DFT results

Crystal & Space group & Case & Theory & Remark & Magnetic moment [Bohr magnetons per atom] & experiment \\
\hline
CuFe & P-6m2 & -2% biaxial strain in the (10-10) plane & PBEsol & - & 1.2 & unstrained CuFe (alloy, Fm-3m): saturation moment per atom = 1.162 μB (0 K, saturation magnetization) \\
tetragonal molybdenum(IV) oxide & No. 136 & constrained to the PbO$_{2}$ lattice & r2SCAN & - & 0.7 & - \\
Cu6RuPdN2 & P4/mmm & - & r2SCAN & - & 0.2 & - \\
hexagonal MnMoCN & No. 187 & applied [0001]–[1-100] shear of +2.25% & PBE & - & 0.6 & - \\
Sr2MnO4 & I4/mmm & +3.38% shear strain between [100] and [001] & LDA & - & 0.0 & - \\
CrTaSe4 & Cmmm & - & PBEsol & - & 0.5 & - \\
CsRbFe2F8 & P4/nmm & - & r2SCAN & - & 0.0 & - \\
trigonal Co$_{2}$NiAl$_{3}$ & No. 164 & - & PBE & - & 0.2 & - \\
orthorhombic NaMnHfF$_{7}$ & No. 63 & - & r2SCAN & - & 0.5 & - \\
α′-NaV$_{2}$O$_{5}$ & - & starting from the Pmmn structure & PBE & - & 0.1 & - \\
K2AuMnCl6 & P-3m1 & - & PBE & - & 0.4 & - \\
BaSrRu2O6 & Imm2 & - & rSCAN & - & 0.4 & - \\
cubic MnCrGa$_{2}$ & No. 225 & - & PBEsol & - & 1.0 & - \\
MnFePd3Ni3 & P4mm & -1.5% biaxial strain in the (001) plane, other dimensions held & LDA & - & 1.1 & - \\
hexagonal FeCo$_{2}$Ni & No. 187 & - & revPBE & - & 1.6 & - \\
ScSe₂Te₂V & P6̄m2 & - & PBE+D3(BJ) & - & 0.2 & - \\
Heusler FeNi2Si & Fm-3m & - & AM05 & - & 0.8 & - \\
tetragonal BaNi$_{2}$PAs & No. 99 & - & PBE & - & 0.1 & - \\
RhCo & P-6m2 & +2.4% biaxial strain in the (10-10) plane, other dimensions held & PBEsol & - & 1.3 & - \\
KNaFeF4 & Amm2 & on the lattice of KNaMnF4 & r2SCAN & - & 0.0 & - \\
cubic GaMn & No. 221 & - & PBE & not the ground state & 0.0 & - \\
hexagonal Mn$_{3}$Pd$_{3}$AsP$_{2}$ & No. 189 & constrained to the Mn$_{3}$Ni$_{3}$AsP$_{2}$ lattice & PBE & - & 0.8 & - \\
tetragonal MnFePt$_{3}$Ni$_{3}$ & No. 115 & (001) in-plane biaxial strain of -1.5% & PBE & - & 1.2 & - \\
orthorhombic KAg$_{3}$Mn$_{4}$F$_{12}$ & No. 38 & - & PBE+U & - & 0.0 & - \\
Ba2Ni3F10 & C2/m & - & PBE+U & - & 0.0 & - \\
Heusler Ni$_{2}$MnSb & - & - & r2SCAN & - & 1.1 & saturation moment per atom = 0.825 μB \\
tetragonal magnesium ferrite & No. 141 & uniaxial strain ε = -0.8% along [100] & PBEsol & - & 0.0 & unstrained MgFe2O4 (spinel, Fd-3m): saturation moment per atom = 0.157 μB \\
Sc4Mn3Ga16 & P4/mmm & - & PBE & - & 0.2 & - \\
LiV2O4 & P2/m & - & vdW-DF & - & 0.4 & - \\
Zr2VRu3Si3 & Amm2 & +1.8% shear strain between [100] and [010] & RPBE & - & 0.2 & - \\
cubic vanadium(III) nitride & No. 225 & constrained to the NbN lattice & PBE & doubtful & 0.6 & - \\
rutile NiF2 & P42/mnm & - & HSEsol & - & 0.0 & - \\